Simulation summary

Within GGA-PBEsol, SrCu2O2 (I41/amd) is found to have a calculated min. direct gap of 1.73 eV. Experimentally, SrCu2O2 (I41/amd) has an optical gap of 3.3 eV (tetragonal, direct, approximate).

Zr3GeO8 (I-42m) was studied in HSE, where its calculated min. direct gap equals 5.93 eV.

BaAl2Te4 (P4/nbm) was studied in HSE, where its calculated min. direct gap equals 2.33 eV.

K3I2Br (P-3m1) was studied in HSE, where its calculated min. direct gap equals 4.86 eV.

orthorhombic perovskite LaGaO3 was studied in HSE, where its calculated min. direct gap equals 5.51 eV. Experiment gives it a band gap of 4.4 eV (orthorhombic perovskite).

Within HSE, KYO2 (R-3m) is found to have a calculated min. direct gap of 5.81 eV.

Within HSE, Li2B2Se5 (C2/c) is found to have a calculated min. direct gap of 2.70 eV and a calculated SOC-corrected band gap of 2.46 eV.

P2O3F4 (Cmcm) was studied in HSE06+D3, where its calculated min. direct gap equals 8.02 eV, its mass per unit volume equals 2.24 g/cm^3 and its signed distance to the hull of all other phases (positive above) equals 26 meV/atom.

NaGa5O8 (Cm) was studied in HSE, where its calculated min. direct gap equals 4.28 eV and its mass per unit volume equals 5.615 g/cm^3.

Within HSE, orthorhombic Ba2SiO4 (Pnma) is found to have a calculated min. direct gap of 6.42 eV.

Mg5ZnO6 (C2/m) was studied in HSE, where its calculated min. direct gap equals 5.89 eV.

Au2I3Cl (P-1) was studied in HSE, where its calculated min. direct gap equals 0.91 eV.

Na5AgO4 (C2/m) was studied in HSE, where its calculated min. direct gap equals 2.84 eV and its calculated SOC-corrected band gap equals 2.78 eV.

Within HSE, PbZrO4 (I41/a) is found to have a calculated min. direct gap of 2.97 eV.

KInTe2 (I4/mcm) was studied in HSE, where its calculated min. direct gap equals 2.07 eV, its mass per unit volume equals 4.79 g/cm^3 and its signed distance to the hull of all other phases (positive above) equals -64 meV/atom.

Within PBE0, CuCrS2 (R3m) is found to have a calculated min. direct gap of 3.01 eV, a mass per unit volume of 4.52 g/cm^3 and a signed distance to the hull of all other phases (positive above) of -39 meV/atom. Experiment gives CuCrS2 (R3m) a smallest direct gap of 1.21 eV (nanostructure, UV-vis-NIR absorption).